MgO2Zn (P3m1), (11-20) surface plane, t_film = 8.2 Å; HSE06@PBE; computed bandgap 3.79 eV; vs experiment: Mg0.5Zn0.5O (alloy): band gap = 4.5 eV (film)
CaSnSr (Pnma); HSE06; computed bandgap 0.59 eV
Fe2HfW (P4/mmm), (110) surface plane, t_film = 6.4 Å; PBEsol; computed bandgap 0.00 eV
SSe3Sn2 (Cm), nanosheet, thickness of 3 layers; LDA; computed bandgap 0.63 eV
AlAsInP (I212121); HSE06@PBE; computed bandgap 1.98 eV
Al3PAs2 (P3m1), (11-20) surface, 8.0 Å film; HSE06; computed bandgap 1.91 eV
rhombohedral bismuth triselenide, nanosheet, thickness of 3 layers; GLLB-SC; computed bandgap 0.89 eV; vs experiment: Bi2Se3 (tetradymite-type, 2 quintuple layers, R-3m): optical gap = 0.8 eV (few layers, film, 2 layers, optical absorption)
FeSbAs (Pmn21), (100) surface, 7.5 Å film; LDA (remark: doubtful); computed bandgap 0.00 eV
α-GeSe (Pnma), sheet, 2 layers; HSE06@PBE; computed bandgap 1.45 eV; vs experiment: GeSe (Pnma): band gap = 1.26 eV (nanostructure, 4 layers, diffuse reflectance)
YZrCl2 (R3m), sheet, 1 layer; PBE+D3(BJ); computed bandgap 0.00 eV
HfTiO4 (Pmn21); PBEsol; computed bandgap 3.48 eV; vs experiment: HfTiO4 (orthorhombic, Pbcn): optical gap = 3.42 eV (nanostructure, nanocrystalline sputtered film, allowed indirect transition, optical transmission)
monoclinic wolframite scandium orthoniobate; HSE06; computed bandgap 5.16 eV; vs experiment: optical gap = 4.8 eV (from a fit with excitons, not a Tauc plot, at room temperature, by diffuse reflectance, on a powder)
GePb (F-43m), (110) surface plane, t_film = 4.6 Å; AM05; computed bandgap 0.41 eV
Ge4Si3Sn (P-43m); revPBE; computed bandgap 0.29 eV
titania(B) (C2/m); PBEsol; computed bandgap 2.79 eV; vs experiment: band gap = 3.0 eV (TiO2 (B), n-type)
AgCoIr (Imm2), (100) surface plane, t_film = 4.0 Å; PBE; computed bandgap 0.00 eV
Cd4SSeTe2 (R3m), (11-20) surface plane, t_film = 4.4 Å; PBEsol; computed bandgap 1.98 eV
vacancy-ordered double perovskite cesium hexachlorostannate(IV), (110) surface plane, t_film = 14.6 Å; HSE06@PBE; computed bandgap 4.03 eV; vs experiment: bulk Cs2SnCl6 (vacancy-ordered double perovskite, Fm-3m): band gap = 3.9 eV
iridarsenite (IrAs2) (P21/c), (001) surface, 8.5 Å film; PBEsol; computed bandgap 0.00 eV; vs experiment: bulk IrAs2 (P21/c): optical gap = 1.0 eV (300 K, direct, approximate)
GaInTe4Zn (I-4); LDA; computed bandgap 0.83 eV
AlInN2 (P3m1), (11-20) surface plane, t_film = 8.3 Å; PBEsol; computed bandgap 1.04 eV; vs experiment: Al0.5In0.5N (alloy, wurtzite, P63mc): optical gap = 2.56 eV (film, sputtered on sapphire, degenerate n-type 10^20-10^21 cm-3, Burstein-Moss shifted)
AlGaO3 (R-3); rSCAN; computed bandgap 4.45 eV; vs experiment: AlGaO3 (alloy, R-3c): band gap = 6.45 eV (film, XPS energy-loss onset)
manganese(II) selenite (Pnma), (100) surface plane, t_film = 12.0 Å; HSE06 (remark: not the ground state); computed bandgap 3.72 eV
AsBiBrNa (R3m); HSEsol; computed bandgap 1.16 eV